Within PET-OMat-S (machine-learned potential), WMo3N4 (P-3m1) is found to have a Voigt–Reuss–Hill shear modulus of 201.4 GPa, an E_VRH of 509.0 GPa, an elastic constant C11 of 592.7 GPa, an elastic constant C12 of 240.3 GPa, an elastic constant C13 of 212.1 GPa and an elastic constant C33 of 725.6 GPa.
SrZrO2I2 (P4mm) was studied in SevenNet-0+D3(BJ) (machine-learned potential), where its Voigt–Reuss–Hill shear modulus equals 23.24 GPa, its E_VRH equals 57.95 GPa, its elastic constant C11 equals 121.8 GPa, its elastic constant C12 equals 33.27 GPa, its elastic constant C13 equals 17.11 GPa and its elastic constant C33 equals 34.28 GPa.
Within DFT-PBEsol, chalcopyrite cadmium tin arsenide is found to have a Voigt–Reuss–Hill shear modulus of 23.80 GPa, an E_VRH of 62.37 GPa, an elastic constant C11 of 75.32 GPa, an elastic constant C12 of 44.92 GPa, an elastic constant C13 of 44.76 GPa and an elastic constant C33 of 74.18 GPa. Experimentally, it has a Young's modulus of 75.3 GPa.
Within SevenNet-0 (machine-learned potential), SrCdNF (R3m) (remark: doubtful: it relaxed to a cell whose proportions differ from the given one's by over 8%) is found to have a Voigt–Reuss–Hill shear modulus of 13.54 GPa, an E_VRH of 35.77 GPa, an elastic constant C11 of 100.3 GPa, an elastic constant C12 of 36.38 GPa, an elastic constant C13 of 12.34 GPa and an elastic constant C33 of 32.24 GPa.
Within PBE+U, WZn6O8 (Fm-3m) (remark: doubtful) is found to have a Voigt–Reuss–Hill shear modulus of 42.15 GPa, an E_VRH of 112.7 GPa, an elastic constant C11 of 147.5 GPa, an elastic constant C12 of 98.77 GPa, an elastic constant C44 of 60.86 GPa and a polycrystalline Poisson's ratio ν (Hill average) of 0.337.
Within DFT (r2SCAN), cubic calcium titanate is found to have a Voigt–Reuss–Hill shear modulus of 116.6 GPa, an E_VRH of 291.0 GPa, an elastic constant C11 of 369.5 GPa, an elastic constant C12 of 103.4 GPa and an elastic constant C44 of 106.8 GPa. When CaTiO3 (Pnma) is measured, the shear modulus is 105.5 GPa (polycrystal, pulse-echo ultrasonics).
Within PET-MAD-S 1.6 (machine-learned potential), VZrCN (P4/mmm) is found to have a Voigt–Reuss–Hill shear modulus of 149.7 GPa, an E_VRH of 376.9 GPa, an elastic constant C11 of 413.6 GPa, an elastic constant C12 of 203.8 GPa, an elastic constant C13 of 114.1 GPa and an elastic constant C33 of 669.6 GPa.
Al3PSb2 (Imm2) was studied in DFT-PBEsol, where its Voigt–Reuss–Hill shear modulus equals 33.11 GPa, its E_VRH equals 84.42 GPa, its polycrystalline Poisson's ratio ν (Hill average) equals 0.275, its theoretical Vickers hardness (H_v, empirical model) equals 5.000 GPa and its v_L (polycrystal) equals 5.310 km/s.